Simulation summary

Within DFT (r2SCAN), AmSr₂O₄ in No. 55 is found to have an average volume per atom of 16.1 Å³ per atom.
Within DFT (r2SCAN), Ga₂Cu₂Pt in No. 12 is found to have an average volume per atom of 13.5 Å³ per atom.
Within r2SCAN+rVV10, C₃H₄ON₂S in No. 2 is found to have an average volume per atom of 9.9 Å³ per atom. As measured, it has a volume of 10.56 Å³/atom (123 K, diffraction).
PtNbTiHf in No. 99 was studied in DFT (r2SCAN), where its average volume per atom equals 17.6 Å³ per atom.
Co₂Y₂LaB₂N₃ in No. 139 was studied in DFT (r2SCAN), where its average volume per atom equals 12.7 Å³ per atom.
Tl2PdI4 in P4/mmm was studied in r2SCAN+rVV10, where its average volume per atom equals 39.5 Å³ per atom.
Within r2SCAN+rVV10, AgHg2GaTe4 in I-42m is found to have an average volume per atom of 32.4 Å³ per atom.
BaPt2Al in Pmmn was studied in DFT (r2SCAN), where its average volume per atom equals 23.8 Å³ per atom.
Within DFT (r2SCAN), Al₂MnHf in No. 63 is found to have an average volume per atom of 16.5 Å³ per atom.
Al₃PdTi₂ in No. 194 was studied in DFT (r2SCAN), where its average volume per atom equals 15.7 Å³ per atom.
Within DFT (r2SCAN), MgK₄F₆ in No. 167 is found to have an average volume per atom of 16.4 Å³ per atom.
AlSc₂Y in No. 71 was studied in DFT (r2SCAN), where its average volume per atom equals 24.3 Å³ per atom.
IrTlH₂Cl₈ in No. 2 was studied in r2SCAN+rVV10, where its average volume per atom equals 22.6 Å³ per atom.
SrZrAs2 in R-3m was studied in r2SCAN+rVV10, where its average volume per atom equals 24.7 Å³ per atom.
Within DFT (r2SCAN), GaAu₅Cu₄ in No. 123 is found to have an average volume per atom of 14.9 Å³ per atom.
Within DFT (r2SCAN), HfMn2Ni9 in P4/mmm is found to have an average volume per atom of 11.7 Å³ per atom.
Hf2CoP2 in P63/mmc was studied in DFT (r2SCAN), where its average volume per atom equals 15.4 Å³ per atom.
Cs₂GeS₃ in No. 12 was studied in r2SCAN+rVV10, where its average volume per atom equals 33.4 Å³ per atom.
Mg5Cu in C2/m was studied in DFT (r2SCAN), where its average volume per atom equals 20.0 Å³ per atom.
BiGaCsH in No. 156 was studied in r2SCAN+rVV10, where its average volume per atom equals 29.3 Å³ per atom.
CoDyGe in No. 62 was studied in DFT (r2SCAN), where its average volume per atom equals 17.6 Å³ per atom.
Within r2SCAN+rVV10, AgOsCl5 in C2/c is found to have an average volume per atom of 23.3 Å³ per atom.
Within DFT (r2SCAN), ZnAuCuPd in No. 216 is found to have an average volume per atom of 14.2 Å³ per atom.
TiCu₃O₄ in No. 12 was studied in r2SCAN+U, where its average volume per atom equals 11.9 Å³ per atom.